DFT results

DFT-r2SCAN gives Mn2Ta [Fd-3m, cubic] a mean atomic volume of 13.8 Å³/atom. As measured, Mn2Ta (P63/mmc) has a volume of 13.26 Å³/atom (diffraction). DFT-HSE06 gives VCaKO4 [P21/c, monoclinic] a mean atomic volume of 18.3 Å³/atom. DFT-r2SCAN gives Al3V8B11O33 [R32, rhombohedral] a mean atomic volume of 8.7 Å³/atom. DFT-r2SCAN gives WURb2Sb2O12 [C2/m, monoclinic] a mean atomic volume of 16.1 Å³/atom. optB86b-vdW predicts that WTaSe [P4/nmm, tetragonal] has a mean atomic volume of 18.4 Å³/atom. r2SCAN+rVV10 predicts that LiVS2 (lithium vanadium disulfide) [P63mc, hexagonal] has a mean atomic volume of 15.6 Å³/atom. When LiVS2 (P-3m1) is measured, the volume is 15.19 Å³/atom (diffraction). DFT-r2SCAN gives Al10Fe21Ta9 [P4/nmm, tetragonal] a mean atomic volume of 12.6 Å³/atom. DFT-HSE06 gives KScBr4 [P2/c] a mean atomic volume of 35.9 Å³/atom. DFT-r2SCAN predicts that Mg7Li2H8Te4 [I-4, tetragonal] has a mean atomic volume of 19.9 Å³/atom. DFT-PBEsol predicts that HgHf2C [P63/mmc, hexagonal] has a mean atomic volume of 16.8 Å³/atom. DFT-r2SCAN predicts that HfRuSi [P-62m] has a mean atomic volume of 15.5 Å³/atom. r2SCAN+rVV10 predicts that Cd3Si6As8 [P4332, cubic] has a mean atomic volume of 23.6 Å³/atom. vdW-DF-cx gives LaCaNa3N [P3m1, trigonal] a mean atomic volume of 29.8 Å³/atom. DFT-r2SCAN predicts that Be3MgO4 [P-43m, cubic] has a mean atomic volume of 8.0 Å³/atom. r2SCAN+rVV10 gives BiNaGeS4 [P4/nnc, tetragonal] a mean atomic volume of 25.9 Å³/atom. r2SCAN+rVV10 gives InCsTe2 [I-42d, tetragonal] a mean atomic volume of 42.4 Å³/atom. Experimentally, InCsTe2 (C2/c) has a volume of 42.56 Å³/atom (293 K, diffraction). DFT-r2SCAN predicts that SrC6F [P-3m1, trigonal] has a mean atomic volume of 11.3 Å³/atom. DFT-r2SCAN gives ZrIBr [Pnnm, orthorhombic] a mean atomic volume of 29.5 Å³/atom. r2SCAN+U gives LiTlFe4O8 [F-43m] a mean atomic volume of 11.5 Å³/atom. DFT-HSE06 gives AuRa2P [Fm-3m, cubic] a mean atomic volume of 33.0 Å³/atom. DFT-r2SCAN gives HfTa7Fe10Sb8 [R3m] a mean atomic volume of 16.6 Å³/atom. HSEsol predicts that Mg5Ge4Te9 [P-3m1, trigonal] has a mean atomic volume of 25.9 Å³/atom. r2SCAN+U gives MnTe2O5 [P42/nbc] a mean atomic volume of 15.7 Å³/atom. In experiments on it, the volume is 15.85 Å³/atom (diffraction). DFT-r2SCAN predicts that SnGaPt2 [P63/mmc, hexagonal] has a mean atomic volume of 17.6 Å³/atom. r2SCAN+rVV10 predicts that Sn2TeSe [P21/c, monoclinic] has a mean atomic volume of 29.7 Å³/atom. r2SCAN+U predicts that V2CrFe2LiO8 [Cm, monoclinic] has a mean atomic volume of 10.4 Å³/atom. r2SCAN+U predicts that rhombohedral copper(I) ferrite has a mean atomic volume of 11.4 Å³/atom. Experiment gives CuFeO2 (R-3m) a volume of 11.41 Å³/atom (diffraction). DFT-r2SCAN gives CdIr2O4 [Fd-3m] a mean atomic volume of 12.6 Å³/atom. DFT-PBEsol gives V3Na8KO3S9 [Cc, monoclinic] a mean atomic volume of 21.5 Å³/atom. r2SCAN+U gives Al2Fe2Sb2O9 [Pbam, orthorhombic] a mean atomic volume of 12.4 Å³/atom. r2SCAN+rVV10 gives Hf4GeSe9 [R-3m, rhombohedral] a mean atomic volume of 25.7 Å³/atom. r2SCAN+U gives Pd3Cu2O8 [P-1, triclinic] a mean atomic volume of 12.2 Å³/atom.